With DFT (r2SCAN), we obtain for CrGeO₇Th (space group No. 160) a volume per atom of 23 A^3/atom.
Experiment gives HgIn (R-3m) a volume of 24.12 Å³/atom (diffraction). With DFT-PBEsol, we obtain for HgIn (space group No. 166) a volume per atom of 25 A^3/atom.
Calculations on Bi₇I₄Ni₂ (space group No. 12) with r2SCAN+rVV10 yield a volume per atom of 35 A^3/atom.
Calculations on C₅H₄O₃N₄ (space group No. 1) with HSE06+D3 yield a volume per atom of 10 A^3/atom.
With DFT-PBEsol, we obtain for In₂SSe₂ (space group No. 9) a volume per atom of 28 A^3/atom.
Measurements on MgAl2S4 (Pnma) find a volume of 19.10 Å³/atom (diffraction). Calculations on MgAl₂S₄ (magnesium thioaluminate) (space group No. 186) with r2SCAN+rVV10 yield a volume per atom of 21 A^3/atom.
Calculations on Li2NiP2 (space group P21/c) with DFT (r2SCAN) yield a volume per atom of 14 A^3/atom.
With DFT (r2SCAN), we obtain for CsF₃HgPb (space group No. 99) a volume per atom of 25 A^3/atom.
Calculations on LiP₂SbSe₆ (space group No. 7) with r2SCANh yield a volume per atom of 25 A^3/atom.
Calculations on Cu3Al (space group P63/mmc) with DFT (r2SCAN) yield a volume per atom of 12 A^3/atom.
With DFT (r2SCAN), we obtain for HfSSe (space group No. 156) a volume per atom of 25 A^3/atom.
Calculations on B₂C₂Ca (space group No. 60) with DFT (r2SCAN) yield a volume per atom of 11 A^3/atom.
In the lab, AlCl7Se (P1) shows a volume of 28.02 Å³/atom (diffraction). With r2SCAN+D4, we obtain for AlCl₇Se (space group No. 160) a volume per atom of 31 A^3/atom.
Calculations on CaSe₄Y₂ (space group No. 122) with DFT (r2SCAN) yield a volume per atom of 24 A^3/atom.
With DFT (r2SCAN), we obtain for F₁₀GeHg₃Ti (space group No. 4) a volume per atom of 17 A^3/atom.
With r2SCAN+rVV10, we obtain for PbNbSe2 (space group P63/mmc) a volume per atom of 24 A^3/atom.